Computed values

Mn2Fe5 [R-3m], +1.5% uniaxial strain along [0001] by DFT-LDA (remark: doubtful) -> density of states within about 0.2 eV of the Fermi energy 1.744 states/eV per atom
Hf2ZrV [Imm2], +1% biaxial strain in the (001) plane by DFT (PBEsol) -> density of states within about 0.2 eV of the Fermi energy 1.410 states/eV per atom, Fermi velocity averaged over the Fermi surface 2.396 10⁵ m/s, spin polarization near E_F -32.19 %, maximum atom-resolved spin moment 2.053 Bohr magnetons
cubic perovskite MoBaO3 by DFT-LDA -> density of states within about 0.2 eV of the Fermi energy 0.370 states/eV per atom
SrZn5 [P6/mmm], on the lattice of CaZn5 by PW91 -> density of states within about 0.2 eV of the Fermi energy 0.348 states/eV per atom
tetragonal Nb4N3, ε_biax = +1.5% in the (110) plane by DFT (PBE) -> density of states within about 0.2 eV of the Fermi energy 0.420 states/eV per atom, total energy per atom referenced to zero strain 8.216 meV/atom, average in-plane normal stress (+ tensile, − compressive) 7.227 GPa
Sr2NbTiO6 [P4/mmm], +2% uniaxial strain along [001] by DFT (PBE) -> density of states within about 0.2 eV of the Fermi energy 0.206 states/eV per atom, total energy per atom referenced to zero strain 4.269 meV/atom, uniaxial tensile stress (negative in compression) 5.157 GPa
PbPtMg2 [P63/mmc, No. 194], pressure: 1 GPa by WC -> density of states within about 0.2 eV of the Fermi energy 0.197 states/eV per atom
Co2B [I4/mcm] by DFT-LDA -> density of states within about 0.2 eV of the Fermi energy 1.109 states/eV per atom, spin polarization near E_F -46.09 %, maximum atom-resolved spin moment 0.713 Bohr magnetons; vs experiment: ordered moment = 0.8 μB (tetragonal CuAl2-type, for Co)
Pt3V [Pm-3m, No. 221], ε_biax = -1% in the (111) plane by r2SCAN meta-GGA -> density of states within about 0.2 eV of the Fermi energy 0.920 states/eV per atom, spin polarization near E_F 59.46 %, maximum atom-resolved spin moment 1.699 Bohr magnetons; vs experiment: unstrained Pt3V (phase not stated): ordered moment = 1 μB (for V, 1.7 K, atomically ordered)
Ga-I, -3.6% equibiaxial strain in (001), other strain components zero by MS2 -> density of states within about 0.2 eV of the Fermi energy 0.178 states/eV per atom
YNbCoAu [Amm2], +1.5% uniaxial strain along [001] by AM05 -> density of states within about 0.2 eV of the Fermi energy 0.550 states/eV per atom, Fermi velocity averaged over the Fermi surface 3.360 10⁵ m/s
Cu2RuNiCo4 [P2/m, No. 10] by DFT-LDA -> density of states within about 0.2 eV of the Fermi energy 1.439 states/eV per atom, spin polarization near E_F -34.71 %, maximum atom-resolved spin moment 1.387 Bohr magnetons